Calculated properties

r²SCAN predicts that Cu3Au-type PdCu$_3$ (P = 1.5 GPa) has an atomic volume of 12.3 Å³/atom. As measured, PdCu3 (Pm-3m) at ambient pressure has a volume of 12.56 Å³/atom (diffraction). AM05 gives tetragonal CsRbCaCl$_4$ (No. 107) an atomic volume of 35.0 Å³/atom. DFT-LDA gives NbRuCu4 (F-43m) an atomic volume of 12.1 Å³/atom. r²SCAN gives Z-phase TaCrN an atomic volume of 11.0 Å³/atom. SevenNet-0+D3(BJ) (machine-learned potential) predicts that LaNbSe4 (P2/c) has an atomic volume of 25.8 Å³/atom. r²SCAN gives cubic SiGe$_2$P$_4$ (No. 227) an atomic volume of 18.5 Å³/atom. rSCAN gives orthorhombic caesium peroxide (No. 71) an atomic volume of 26.2 Å³/atom. When it is measured, the volume is 26.11 Å³/atom (diffraction). PET-MAD-S 1.6 (machine-learned potential) gives Zr2InC (R3m) an atomic volume of 18.5 Å³/atom. r²SCAN gives orthorhombic Nd$_2$PtCu (No. 38) an atomic volume of 24.1 Å³/atom. HSEsol predicts that orthorhombic MnPt$_5$ (No. 65) has an atomic volume of 14.7 Å³/atom. PET-MAD-S 1.6 (machine-learned potential) gives tetragonal Ti$_3$VCN$_3$ (No. 99) an atomic volume of 9.5 Å³/atom. HSE gives rock-salt indium(III) nitride (under uniaxial strain of -1.5% in the [110] direction) an atomic volume of 12.4 Å³/atom. Experiment gives unstrained InN (P63mc) a volume of 15.39 Å³/atom (diffraction). PET-MAD-S 1.6 (machine-learned potential) predicts that orthorhombic Cu$_2$SnTe$_3$ (No. 44) ((001) biaxial strain, ε = +0.8%) has an atomic volume of 28.9 Å³/atom. r²SCAN predicts that ilmenite-type zinc metagermanate has an atomic volume of 9.9 Å³/atom. GGA-PBEsol gives MgYPdRh (F-43m) an atomic volume of 17.7 Å³/atom. r²SCAN+rVV10 gives Ta5Cr (C2/m) (-2% uniaxial strain along [001]) an atomic volume of 16.7 Å³/atom.